Computed values

[r2SCANh] α-vanadia, ε_biax = -3% in the (100) plane: calculated Eg = 2.93 eV [experiment: unstrained V2O5 (Pmmn): band gap 2.23 eV]
[HSE06] InGaAl2N4 [C2/m], at 5 GPa: calculated Eg = 3.52 eV
[DD-r2SCANH+SOC] CaSe2 [C2/c], constrained to the SrSe2 lattice: calculated Eg = 1.60 eV
[HSE06] In2Al2AsBi3 [P-4m2], constrained to the In2Al2AsSb3 lattice: calculated Eg = 0.00 eV
[PBEsol] BaScPd2Ga2 [P-3m1], constrained to the BaYPd2Ga2 lattice: calculated Eg = 0.00 eV
[DD-r2SCANH] solid hydrogen peroxide (HO) [P41212], +2.4% biaxial strain in the (110) plane, other dimensions held: calculated Eg = 10.60 eV
[CAM-B3LYP+SOC] Hg2Te2Se3S [Cm], -0.75% biaxial strain in the (001) plane: calculated Eg = 3.28 eV
[PBEsol] Sc2FeRuIn2 [Amm2], uniaxial ε_[100] = +3.6%, ε⊥ = 0: calculated Eg = 0.00 eV
[PBEsol] β-tellurium(VI) oxide, ε_biax = +2.4% in the (0001) plane (remark: doubtful: two programs disagree under PBEsol): calculated Eg = 1.15 eV [experiment: unstrained TeO3 (R-3c): optical gap 3.1 eV (at an unstated temperature, by diffuse reflectance)]
[MN12-SX] Na4H2O2BrCl [Pm]: calculated Eg = 4.77 eV
[optB88-vdW] TiAuAl [Cmcm]: calculated Eg = 0.00 eV
[HISS] Cs2PoCl6 [Fm-3m]: calculated Eg = 4.51 eV